DFT results

TaMoN (P4/nmm)
functional: r²SCAN
density of states within about 0.4 eV of the Fermi energy: 0.268 states/eV per atom

Au2MnRhS4 (P2/c), 2 + 2 superlattice
functional: HISS
remark: doubtful: the cell isn't fully relaxed
density of states within about 0.4 eV of the Fermi energy: 0.068 states/eV per atom
degree of spin polarisation around E_F: 99.22 %
largest local spin magnetic moment μ_spin: 3.898 Bohr magnetons

tetragonal NbPt3 (#139)
functional: r2SCAN+SOC
density of states within about 0.4 eV of the Fermi energy: 0.522 states/eV per atom

tetragonal MoWB2O8 (#81), 1 + 1 superlattice
functional: OFR2
remark: doubtful: the cell isn't fully relaxed
density of states within about 0.4 eV of the Fermi energy: 0.240 states/eV per atom
degree of spin polarisation around E_F: 88.23 %
largest local spin magnetic moment μ_spin: 1.128 Bohr magnetons

hexagonal IrGe (#194)
functional: SOGGA
density of states within about 0.4 eV of the Fermi energy: 0.361 states/eV per atom

A15 Nb3Si (Pm-3n)
functional: r²SCAN
density of states within about 0.4 eV of the Fermi energy: 1.045 states/eV per atom

tetragonal MnPtNi6 (#123), 2 + 2 superlattice
functional: HSE06
density of states within about 0.4 eV of the Fermi energy: 0.349 states/eV per atom
degree of spin polarisation around E_F: -35.04 %
largest local spin magnetic moment μ_spin: 3.873 Bohr magnetons

orthorhombic TaNiP (#62)
functional: PBEsol
density of states within about 0.4 eV of the Fermi energy: 0.353 states/eV per atom

tetragonal Mg4Ru2CuAg (#123), 1 + 1 superlattice
functional: r2SCAN+SOC
density of states within about 0.4 eV of the Fermi energy: 0.462 states/eV per atom

AlGaTe2 (P4/nmm), 4 + 4 superlattice
functional: MN15-L
density of states within about 0.4 eV of the Fermi energy: 0.414 states/eV per atom

trigonal LaCeCu2Si2 (#164), 1 + 1 superlattice
functional: LDA
density of states within about 0.4 eV of the Fermi energy: 1.863 states/eV per atom
degree of spin polarisation around E_F: 18.40 %
largest local spin magnetic moment μ_spin: 0.268 Bohr magnetons

trigonal VSe2 (#164)
functional: rev-vdW-DF2
density of states within about 0.4 eV of the Fermi energy: 0.654 states/eV per atom
degree of spin polarisation around E_F: 4.19 %
largest local spin magnetic moment μ_spin: 0.474 Bohr magnetons

trigonal LiYbAg2SbP (#156), 1 + 1 superlattice
functional: MS0
density of states within about 0.4 eV of the Fermi energy: 0.132 states/eV per atom

hexagonal La2AuZnSiGe (#187), 1 + 1 superlattice
functional: r2SCAN+D3(BJ)
density of states within about 0.4 eV of the Fermi energy: 0.603 states/eV per atom

LaPtGaN (P4/nmm)
functional: SCAN
density of states within about 0.4 eV of the Fermi energy: 0.296 states/eV per atom

cubic TaMo2 (#227)
functional: HSE06
density of states within about 0.4 eV of the Fermi energy: 0.697 states/eV per atom

trigonal Hf6Ge2N (#162)
functional: HLE17
density of states within about 0.4 eV of the Fermi energy: 0.766 states/eV per atom

PdPtSi (P4/mmm), 2 + 2 superlattice
functional: PBEsol
density of states within about 0.4 eV of the Fermi energy: 0.329 states/eV per atom
polycrystalline shear modulus in the Voigt-Reuss-Hill approximation: 64.40 GPa
polycrystalline Young's modulus (Hill): 174.9 GPa
Poisson's ratio from the Hill-averaged bulk and shear moduli: 0.358
longitudinal sound speed in the polycrystalline material: 4.927 km/s
transverse elastic wave velocity in the polycrystal: 2.316 km/s

orthorhombic ordered Ba0.5Sr0.5Ir (#26)
functional: PBEsol
density of states within about 0.4 eV of the Fermi energy: 0.555 states/eV per atom

monoclinic BaSr3In4As2P2 (#8), 2 + 2 superlattice
functional: LDA
remark: doubtful
density of states within about 0.4 eV of the Fermi energy: 0.298 states/eV per atom

orthorhombic WRh2Co (#40)
functional: PBEsol
density of states within about 0.4 eV of the Fermi energy: 0.731 states/eV per atom
degree of spin polarisation around E_F: -2.71 %
largest local spin magnetic moment μ_spin: 0.607 Bohr magnetons

tetragonal SrInBi2 (#123)
functional: PBEsol
density of states within about 0.4 eV of the Fermi energy: 0.413 states/eV per atom
polycrystalline shear modulus in the Voigt-Reuss-Hill approximation: 20.01 GPa
polycrystalline Young's modulus (Hill): 51.90 GPa
C11: 64.44 GPa
C12: 36.80 GPa
C13: 30.86 GPa

hexagonal YSiGe (#191), 3 + 3 superlattice
functional: HSE12s
remark: doubtful
density of states within about 0.4 eV of the Fermi energy: 0.466 states/eV per atom

cubic Co (#225)
functional: LDA
density of states within about 0.4 eV of the Fermi energy: 1.326 states/eV per atom
degree of spin polarisation around E_F: -35.16 %
largest local spin magnetic moment μ_spin: 1.547 Bohr magnetons
MAE (positive for easy axis): 0.000 meV atom⁻¹
magnetocrystalline anisotropy energy density (positive for an easy axis): 0.000 MJ/m³
element-resolved orbital moment for the most magnetic element: 0.075 Bohr magnetons
experimental value: magnetic anisotropy constant -0.12 MJ/m³ (fcc); Co (cubic close-packed (fcc), nanocrystalline, Fm-3m): ordered moment 1.8 μB (film, 21.6 nm, for Co, 300 K, SQUID magnetometry)

Cr3Cu (Pm-3n)
functional: r²SCAN
density of states within about 0.4 eV of the Fermi energy: 1.040 states/eV per atom

trigonal MgZnPd6Cu4 (#164), 1 + 1 superlattice
functional: LAK
density of states within about 0.4 eV of the Fermi energy: 0.215 states/eV per atom

rhombohedral Y3Sc3Zn2N2 (#166), 2 + 2 superlattice
functional: r²SCAN
density of states within about 0.4 eV of the Fermi energy: 0.670 states/eV per atom

hexagonal LaNi (#194)
functional: PBEsol
remark: doubtful
density of states within about 0.4 eV of the Fermi energy: 0.966 states/eV per atom

HfTiBr3Cl3 (P31m), 1 + 1 superlattice
functional: r2SCAN+D3(BJ)
density of states within about 0.4 eV of the Fermi energy: 0.410 states/eV per atom

tetragonal Nb2NiRu (#123), 1 + 1 superlattice
functional: LDA
density of states within about 0.4 eV of the Fermi energy: 0.934 states/eV per atom

cubic PbTiS3 (#221)
functional: PBEsol
density of states within about 0.4 eV of the Fermi energy: 0.314 states/eV per atom

MnFeIr4Co2 (Pmmm), 1 + 1 superlattice
functional: mBEEF
density of states within about 0.4 eV of the Fermi energy: 1.051 states/eV per atom
degree of spin polarisation around E_F: 7.93 %
largest local spin magnetic moment μ_spin: 3.065 Bohr magnetons